Computed values

| Formula | Space group | Case | Theory | Theoretical minimum vertical band gap [eV] | lab value |
|---|---|---|---|---|---|
| Ta2O5 (010) | Pmmn | 13.0-Å-thick slab | r2SCAN meta-GGA | 2.492 | bulk Ta2O5 (Amm2): band gap = 4.0 eV (powder, diffuse reflectance) |
| B2NP (11-20) | P3m1 | 4.3-Å-thick slab | optB88-vdW | 0.884 | - |
| zinc-blende CdO (110) | - | 7.3-Å-thick slab | DFT (PBEsol) | 0.671 | bulk CdO (rocksalt, Fm-3m): smallest direct gap = 2.3 eV (optical band gap) |
| Sb4SSe2Te3 | Cm | ultrathin sheet, 1-layer-thick film | PBE+D3(BJ) | 0.952 | - |
| GaIn3Se4 | Pm | - | HSE03 | 0.891 | - |
| HfZrO4 | I-4m2 | - | HSE06 hybrid DFT | 5.944 | - |
| anatase-type ZrO2 | I41/amd | (110) surface, 7.1 Å film | revPBE | 3.088 | bulk ZrO2 (monoclinic, P21/c): smallest direct gap = 5.3 eV (electron energy loss spectroscopy) |
| ZnHg4S5 (11-20) | R3m | 8.3-Å-thick slab | HSE06+D4 | 1.730 | - |